DFT results

Q: What does r²SCAN give for Zr3Mn2Ga6 (Pmmn)?
A: The ΔHf is -0.55 eV atom⁻¹.

Q: What does the RPA on the volume (on r2SCAN's orbitals) give for Ca2InSbN4 (No. 31)?
A: The RPA equilibrium volume is 16.58 Å³ per atom.

Task: estimate the G₀W₀@r2SCAN, before the exciton result for Sr2TeF2 (No. 139).
Answer: calculated QP gap Eg (G₀W₀, no e–h interaction) 4.16 eV

Q: What does r2SCAN+DMFT at 600 K with a fixed double counting give for Heusler Co2TiAl (Fm-3m)?
A: The magnetic-ion contribution to the states at the poorer edge of the DMFT gap (0 if there is no gap or a wide band sets it) is 0.00 %.

Task: estimate the r²SCAN result for GdCoAl4 (No. 51).
Answer: bulk modulus B 101 GPa

Q: What does r²SCAN give for NbNiH3 (No. 63)?
A: The shear modulus μ is 70 GPa and the modulus of elasticity is 186 GPa.

Q: What does r²SCAN give for the (131) surface of CoIr5 (No. 65)?
A: The work function Φ is 5.37 eV.

Task: estimate the r2SCAN+rVV10 result for ordered Ba0.5Ca0.5Zr4P6O24 (No. 2).
Answer: shear modulus μ 44 GPa and modulus of elasticity 103 GPa

Q: What does r²SCAN give for Ba10Gd4YCu15O35 (Pmmm)?
A: The ρ is 6.91 g/cm^3, the energy relative to competing phases is 8 meV/atom, the E_coh is 5.09 eV atom⁻¹ and the electronic density of states at the Fermi level N(EF) is 0.20 per eV per atom.

Task: estimate the r²SCAN result for the (11-21) surface of Ni2Ga (No. 194) (NM calculation).
Answer: specific surface energy 2.03 J/m²

Task: estimate the r²SCAN result for Ba2Ru2O7 (No. 227).
Answer: ρ 6.35 g/cm^3, energy relative to competing phases 217 meV/atom, E_coh 5.06 eV atom⁻¹ and electronic density of states at the Fermi level N(EF) 0.20 per eV per atom

Task: estimate the r2SCAN+rVV10 result for Ag3BiTe4 (I-42m).
Answer: ΔHf 0.01 eV atom⁻¹

When BaBPO5 (P3221) is measured, the volume is 12.92 Å³/atom (diffraction).
Q: What does r2SCAN0 give for BaBPO5 (barium borophosphate) (No. 154)?
A: The mean atomic volume is 12.7 Å³ per atom.

Task: estimate the r²SCAN result for the (331) surface of cubic Laves phase LaRh2.
Answer: work function Φ 3.24 eV

Task: estimate the r²SCAN result for the (110) surface of YNi5Ga7 (No. 44) (NM calculation).
Answer: specific surface energy 1.48 J/m²

Q: What does r2SCAN+rVV10, Reuss's bound at 300 K give for Ba2Bi2O2Te3 (No. 12)?
A: The Reuss bulk modulus KR at 300 K (r2SCAN) is 32.5 GPa.